Calculated properties

When PbSe2Sn4Te6Zn3 (Pm, No. 6) is calculated with GGA-PBEsol, the formation energy per atom is -0.27 eV per atom.

We ran GGA-PBEsol on Cl6KRbZr (I-4, No. 82) (remark: doubtful) and found that its mh* (harmonic average over directions) is 2.208 m_e.

We ran HSE on Au2CoSn2 (P3m1, No. 156) and found that its density of states N(E) averaged over approximately EF ± 0.2 eV is 0.362 states/eV per atom, its elastic constant C11 is 145.4 GPa, its elastic constant C12 is 97.38 GPa, its elastic constant C13 is 96.29 GPa, its elastic constant C33 is 72.62 GPa and its elastic constant C44 is 36.25 GPa.

We ran rev-vdW-DF2 on HfS6Sn2 (C2/m, No. 12) and found that its effective mass of electrons is 0.67 m_e.

When C7H5P (Pc) (on the lattice of C7H5As) is calculated with r2SCAN+D3(BJ), the G_Hill is 3.12 GPa, the Hill Young's modulus EH is 7.89 GPa and the Voigt-Reuss-Hill Poisson ratio ν_VRH is 0.264.

When Hg4MgSTe4 (I-4m2, No. 119) is calculated with r²SCAN, the elastic constant C44 is 15.93 GPa, the Voigt-Reuss-Hill Poisson ratio ν_VRH is 0.363, the longitudinal sound speed in the polycrystalline material is 2.942 km/s, the shear sound speed (polycrystalline) is 1.363 km/s and the Debye temperature ΘD from the average sound velocity is 142.3 K.

We ran PET-OMat-S (machine-learned potential) on Co7Ni3 (C2/m, No. 12) and found that its bulk modulus K is 179 GPa.

When Ge2Si3C7 (Amm2) (at 2 GPa) is calculated with r2SCAN+rVV10, the change in cell volume is -4.807 %.

When Ag5Cu3 (I4mm, No. 107) (under uniaxial strain of -3% in the [100] direction, other dimensions fixed) is calculated with r²SCAN, the ⟨dNN⟩ is 2.632 Å, the minimum first-shell distance around Ag is 2.570 Å and the largest Ag–ligand distance in the first coordination shell is 2.928 Å.

When LaAlSiO (P63mc) (at 5 GPa) is calculated with r²SCAN, the mh* (harmonic average over directions) is 0.709 m_e.

We ran r2SCAN+rVV10 on Se8SnTa2Ti (P2/m, No. 10) and found that its mean bond length between the Ti site and its 6 nearest neighbours is 2.588 Å.

When SrMnCl4 (P2/m) (spins parallel) is calculated with DD-r2SCANH, the largest local spin magnetic moment μ_spin is 4.636 μB.

When GeMg2Te4 (I-42m, No. 121) is calculated with r²SCAN, the effective mass of electrons is 0.59 m_e.

Measurements on C4H7I2NS2 (Cc) find a volume of 15.58 Å³/atom (293 K, diffraction). When C4H7I2NS2 (Cc, No. 9) is calculated with r²SCAN, the volume per atom is 15.9 Å³/atom.

We ran SevenNet-l3i5 (machine-learned potential) on Ge3P4Pd (I-42m, No. 121) and found that its G_Hill is 15.42 GPa, its Hill Young's modulus EH is 43.42 GPa, its elastic constant C11 is 96.68 GPa, its elastic constant C12 is 71.81 GPa, its elastic constant C13 is 69.88 GPa and its elastic constant C33 is 94.59 GPa.

We ran r²SCAN on Al5Co4Pt (P4/mmm, No. 123) ((001) plane strained biaxially by +0.8%) and found that its volume per atom is 12.0 Å³/atom.